HSE06 hybrid DFT gives SrAgAs (space group P-6m2) a c33 of 85.20 GPa, a c44 of 19.14 GPa, a ν (Hill average) of 0.263, a longitudinal acoustic velocity (polycrystalline average) of 3.952 km/s, a polycrystalline transverse sound velocity of 2.242 km/s and a Debye temperature derived from elastic moduli of 252.1 K. In experiments on SrAgAs (P63/mmc), the Debye temperature is 220 K (single crystal, calorimetric, low-temperature Cp/T fit with T^3 and T^5 terms).